{"compound": "Pb3O4", "space_group": "P42/mbc", "method": "DFT-r2SCAN", "density-of-states mass of conduction electrons [m_e]": 0.40, "NC (300 K) [per cm³]": 6.4e+18, "gap to the next-higher conduction band [eV]": 0.96, "hole mass [m_e]": 1.7, "mh* (DOS) [m_e]": 3.2, "valence-band effective DOS at 300 K [per cm³]": 1.4e+20}
{"compound": "monoclinic LaTiTa3O11", "space_group": "C2, #5", "method": "DFT-r2SCAN", "elastic stiffness constant C11 [GPa]": 294, "elastic stiffness constant C12 [GPa]": 148, "elastic stiffness constant C13 [GPa]": 119, "elastic stiffness constant C22 [GPa]": 229, "elastic stiffness constant C23 [GPa]": 123, "elastic stiffness constant C33 [GPa]": 370}
{"compound": "Na2CaMnCl6", "space_group": "R3", "method": "DFT-HSE06", "magnitude of the largest Mn magnetic moment within atomic spheres [μ_B]": 4.51}
{"compound": "monoclinic Mg8Pd2In", "space_group": "C2/m, #12", "method": "DFT-r2SCAN", "average atomic basin volume of magnesium from Bader analysis [Å³]": 9.4, "average atomic basin volume of palladium from Bader analysis [Å³]": 51.8, "average atomic basin volume of indium from Bader analysis [Å³]": 54.7}
{"compound": "kapellasite (Cu3Zn(OH)6Cl2)", "method": "r2SCAN+U+rVV10", "H 1s orbital occupancy per atom": 0.3, "H 1s-band center vs. VBM (occupied states) [eV]": -6.42, "Cl 3p orbital occupancy per atom": 5.7, "Cl 3p-band center vs. VBM (occupied states) [eV]": -1.59}
{"compound": "trigonal TlHgPuCl6", "space_group": "P-31c, #163", "method": "r2SCAN+U", "Pu 5f orbital occupancy per atom": 5.2, "Pu 5f-band center vs. VBM (occupied states) [eV]": -0.55, "Cl 3p orbital occupancy per atom": 5.4, "Cl 3p-band center vs. VBM (occupied states) [eV]": -2.62}
{"compound": "LiTl3Sb2Se6", "space_group": "C2/m", "method": "r2SCAN+rVV10", "absorptive part ε2 of the interband dielectric function averaged from 800 to 2500 nm": 11}
{"compound": "Ba2Rh3AuSn4", "space_group": "P-4m2", "method": "DFT-r2SCAN", "CIELAB lightness L*": 79, "a*": 2, "CIELAB b*": 13, "C*ab": 13}
{"compound": "Mn2Ni3P", "space_group": "R-3m", "method": "DFT-r2SCAN", "nearest-neighbour bond length d(Ni–P) [Å]": 2.25, "nearest-neighbour bond length d(Mn–Ni) [Å]": 2.62}
{"compound": "triclinic Br2F5", "space_group": "P-1, #2", "method": "r2SCAN+rVV10", "density-of-states mass of conduction electrons [m_e]": 15, "NC (300 K) [per cm³]": 1.4e+21, "gap to the next-higher conduction band [eV]": 1.60, "hole mass [m_e]": 4.7, "mh* (DOS) [m_e]": 9.9, "valence-band effective DOS at 300 K [per cm³]": 7.8e+20}
{"compound": "guyanaite (chromium oxide hydroxide)", "space_group": "Pmn21, #31", "observed": "bulk modulus 191 GPa (300 K, synchrotron X-ray diffraction to 6.2 GPa); CrO(OH) (bracewellite, Pnma): density 4.286 g/cm³ (calculated from X-ray cell)", "method": "r2SCAN+U", "modulus of elasticity in shear [GPa]": 115, "Young's modulus [GPa]": 286, "Poisson's coefficient ν": 0.24, "ρ [g/cc]": 4.51, "bulk modulus −V(∂P/∂V) [GPa]": 181, "universal anisotropy index A^U": 0.23}
{"compound": "Mg4NCl5", "space_group": "C2/m", "method": "r2SCAN+rVV10", "mh* (DOS) [m_e]": 6.0, "valence-band effective DOS at 300 K [per cm³]": 3.7e+20, "valence-band separation Ev1 − Ev2 [eV]": 0.28}
{"compound": "hexagonal SrNi2In9", "space_group": "P6/mmm, #191", "method": "DFT-r2SCAN", "plasma frequency [eV]": 4.25, "rms electron group velocity at EF [×10⁵ m/s]": 6.48, "λ × ρ0 [×10⁻¹⁶ Ω m²]": 19.1, "smallest principal plasma frequency [eV]": 4.19, "maximum plasma frequency [eV]": 4.37, "ρ × λ (best axis) [×10⁻¹⁶ Ω m²]": 18.0}
{"compound": "monoclinic La3Pd3Ge8", "space_group": "C2/m, #12", "method": "DFT-r2SCAN", "average atomic basin volume of lanthanum from Bader analysis [Å³]": 22.2, "average atomic basin volume of palladium from Bader analysis [Å³]": 20.4, "average atomic basin volume of germanium from Bader analysis [Å³]": 20.8}
{"compound": "tetragonal Ba5InSi2", "space_group": "I4/mcm, #140", "method": "DFT-r2SCAN", "bulk modulus [GPa]": 23}
{"compound": "orthorhombic Y3ZnC", "space_group": "Pnma, #62", "method": "DFT-r2SCAN", "average Bader charge of Y [e]": 1.55, "average Bader charge of Zn [e]": -2.25, "average Bader charge of C [e]": -2.41}